First-principles data

1. PdCo<sub>2</sub>PtGe<sub>2</sub> in P3m1: r2SCAN meta-GGA enthalpy of formation -0.08 eV atom⁻¹
2. Sc<sub>4</sub>RuCo in P4/mmm: optPBE-vdW enthalpy of formation -0.38 eV atom⁻¹
3. RuAsSe in P21/c: HSE06 hybrid DFT density 8.191 g/cm^3, nearest-neighbor distance averaged over all atoms 2.430 Å, a-axis length 6.042 Å, lattice parameter b 6.052 Å, unit-cell parameter c 6.117 Å, ∠(a, c) of the conventional cell 112.4 degrees [measured: density = 8.11 g/cm³ (arsenopyrite type, 298 K, X-ray density)]
4. NaVS<sub>2</sub> in R3m, -2% uniaxial strain parallel to [11-20]: DFT (PBEsol) (remark: not the ground state) mean atomic volume 17.6 Å³ per atom [measured: unstrained NaVS2 (R3m): volume = 16.98 Å³/atom (diffraction)]
5. Sc<sub>2</sub>Sn<sub>2</sub>O<sub>7</sub> in Fd-3m: SevenNet-l3i5 (machine-learned potential) enthalpy of formation -2.39 eV atom⁻¹
6. Ca3CdNb2O9 in P-3m1, on the lattice of Ca3FeNb2O9: r2SCAN meta-GGA calculated smallest direct gap 3.227 eV
7. In<sub>6</sub>BSb<sub>7</sub> in R3: SevenNet-0+D3(BJ) (machine-learned potential) G<sub>Hill</sub> 10.04 GPa, aggregate Young's modulus Y (VRH) 27.86 GPa, c<sub>11</sub> 55.38 GPa, c<sub>12</sub> 34.56 GPa, c<sub>13</sub> 32.92 GPa, c<sub>33</sub> 60.96 GPa
8. FeNi<sub>6</sub>Ge in P4/mmm: DFT (PBEsol) net spin moment 0.67 Bohr magnetons per atom
9. Cs<sub>2</sub>MnF<sub>2</sub>Br<sub>4</sub> in I4/mmm: DFT (PBEsol) density 4.132 g/cm^3, nearest-neighbor distance averaged over all atoms 2.499 Å, a-axis length 7.199 Å, unit-cell parameter c 10.52 Å, mean first-shell distance at the Br site 2.440 Å
10. Mg4SiGeO8 in F-43m, -0.75% biaxial strain in the (001) plane: HSE06+BSE refractive index at 589 nm including excitonic effects 1.782
11. Au4AgAl in C2/m: r2SCAN meta-GGA density 15.01 g/cm^3, nearest-neighbor distance averaged over all atoms 2.805 Å, a-axis length 4.841 Å, lattice parameter b 9.007 Å, unit-cell parameter c 4.809 Å, ∠(a, c) of the conventional cell 103.2 degrees
12. CoRuAl in P3m1, at the lattice parameters of CoAgAl: HSE06 hybrid DFT (remark: doubtful: the cell isn't fully relaxed) calculated bandgap 0.00 eV
13. CsGeO in I4/mmm: r2SCAN meta-GGA density of states within about 0.2 eV of the Fermi energy 0.231 states/eV per atom
14. Ga<sub>3</sub>Se<sub>2</sub>S in P3m1: HSE06+D3 mean atomic volume 24.0 Å³ per atom
15. Co<sub>2</sub>Ni<sub>3</sub>Al<sub>3</sub> in Amm2: BEEF-vdW density of states within about 0.2 eV of the Fermi energy 0.696 states/eV per atom, spin polarisation in the vicinity of the Fermi level -51.19 %, maximum local spin moment 0.993 μB
16. Y3Sc3RhPbSi in P-6, -1.2% biaxial strain in the (0001) plane: r2SCAN meta-GGA mean atomic volume 23.8 Å³ per atom
17. Rb2NaNF6 in Fm-3m: r2SCAN meta-GGA enthalpy of formation -1.71 eV atom⁻¹
18. ordered ZnS<sub>0.75</sub>Se<sub>0.25</sub> in P-4m2: r2SCAN meta-GGA G<sub>Hill</sub> 34.89 GPa, aggregate Young's modulus Y (VRH) 90.83 GPa, c<sub>11</sub> 132.7 GPa, c<sub>12</sub> 34.64 GPa, c<sub>13</sub> 62.18 GPa
19. Hf4Pd5In in P4/mmm: DFT (PBEsol) density of states within about 0.2 eV of the Fermi energy 0.782 states/eV per atom, G<sub>Hill</sub> 34.32 GPa, aggregate Young's modulus Y (VRH) 95.50 GPa, c<sub>11</sub> 174.5 GPa, c<sub>12</sub> 128.9 GPa, c<sub>13</sub> 133.5 GPa
20. Re<sub>3</sub>S<sub>5</sub>Se in P3m1: TM density of states within about 0.2 eV of the Fermi energy 0.947 states/eV per atom
21. CoNi<sub>2</sub>Cu<sub>2</sub>Al<sub>5</sub> in P4mm: PET-OMat-S (machine-learned potential) min. optical phonon freq. at Γ (imag. as negative) 86.61 1/cm
22. CeP<sub>5</sub> in P2<sub>1</sub>/m: DFT (PBEsol) mean atomic volume 18.0 Å³ per atom
23. Ba<sub>4</sub>RhP in C2/m, -0.8% biaxial strain parallel to (001): MACE-MPA-0 (machine-learned potential) mean atomic volume 47.4 Å³ per atom
24. PtAl in P6<sub>3</sub>/mmc: LAK density of states within about 0.2 eV of the Fermi energy 0.235 states/eV per atom, average Fermi velocity 10.43 10⁵ m/s
25. Pb<sub>2</sub>HfTiO<sub>6</sub> in P4/mmm, ordered P4/mmm structure with 67% unlike-atom pairs: DFT (PBEsol) energy relative to the ordered Fm-3m structure 11.52 meV atom⁻¹
26. CuScAlSe<sub>2</sub>Te<sub>2</sub> in C2: HSE06 hybrid DFT (remark: doubtful: it includes the strain energy of another functional's geometry) enthalpy of formation -0.79 eV atom⁻¹
27. HfZr<sub>2</sub>S<sub>6</sub> in C2/m: MACE-MPA-0+D3(BJ) (machine-learned potential) compression modulus 48 GPa
28. Ti<sub>5</sub>TaRu<sub>6</sub> in Cmmm, -3% biaxial strain in (100), no Poisson relaxation: AM05 density of states within about 0.4 eV of the Fermi energy 0.437 states/eV per atom
29. Ti2SiPTe2 in P-4m2, #115: DFT-LDA density of states within about 0.2 eV of the Fermi energy 0.351 states/eV per atom
30. CaO6Br2 in C2/c: DD-r2SCANH calculated smallest direct gap 7.353 eV
31. Sn2SiC in R3m: PET-OMAD-S (machine-learned potential) enthalpy of formation 0.42 eV atom⁻¹
32. Cr<sub>3</sub>Al<sub>2</sub>B<sub>2</sub> in Cmmm, +1% biaxial strain parallel to (001): DFT (PBEsol) (remark: not the ground state) net spin moment 0.37 Bohr magnetons per atom